First-principles data

When ordered Sc₀.₅In₀.₅N [R3̄m, #166] (+1.2% uniaxial strain along [1-100]) is calculated with PBE, the static εr is 51.9. We ran PBEsol on CeO₂ (ceria) [I4₁/amd, #141] and found that its static εr is 21.5. Experimentally, CeO2 (Fm-3m) has a static permittivity of 26 (bulk). We ran PBEsol on TiSiC₂ [P3m1, #156] (+1.5% biaxial strain in the (0001) plane) and found that its static εr is 19.6. We ran PBE on t-hafnium oxide (-0.5% uniaxial strain along [001]) and found that its static εr is 183.8. In experiments on HfO2 (phase not stated), the static permittivity is 25 (gate dielectric). We ran PBE on PbTiO₃ (lead titanate) [R3m, #160] and found that its static εr is 149.0. Experiment gives PbTiO3 (phase not stated) a static permittivity of 200 (approximate, ceramic with PbTiO3 main phase). We ran PBE on AlN (aluminum nitride) and found that its static εr is 8.7. In experiments on it, the static permittivity is 9.1 (hexagonal). When B1 rubidium bromide (+3% biaxial strain in the (110) plane) is calculated with PBEsol, the static εr is 5.7. As measured, unstrained RbBr (rock salt, Fm-3m) has a static permittivity of 5. We ran PBE on AlGa₂P₃ [P3m1, #156] and found that its static εr is 12.1. We ran LDA on w-BN [P63mc] (+3% uniaxial strain along [0001], other dimensions held) and found that its static εr is 6.9. Experiment gives unstrained BN (phase not stated) a static permittivity of 7.1 (298 K, from infrared measurement). When α-alumina [R3̄c, #167] is calculated with PBEsol, the static εr is 10.2. As measured, Al2O3 (R-3c) has a static permittivity of 9.4 (alumina substrate ceramic). When ZrSiO₄ (zirconium silicate) [F4̄3m, #216] is calculated with PBEsol, the static εr is 4.2. As measured, ZrSiO4 (tetragonal, I41/amd) has a static permittivity of 12. When ordered Ge₀.₅Si₀.₅O₂ [Cmmm, #65] (+2% uniaxial strain along [010]) is calculated with PBEsol, the static εr is 13.8. We ran PBE on β-cristobalite silica [I4̄2d, #122] and found that its static εr is 3.9. When SiO2 (amorphous, silica glass) is measured, the static permittivity is 3.8 (298 K). When CaSr₂O₃ [P3̄m1, #164] (+2.4% biaxial strain in the (0001) plane) is calculated with PBE, the static εr is 23.2. When rutile GeO2 [P42/mnm] (-1% uniaxial strain along [100]) is calculated with PBEsol, the static εr is 13.8. Measurements on unstrained GeO2 (P42/mnm) find a static permittivity of 14.5 (single crystal, in the basal plane, infrared reflectance). When ZnCdSeTe [P3m1, #156] (on the lattice of MgZnSeTe) is calculated with PBEsol (remark: doubtful), the static εr is 10.8.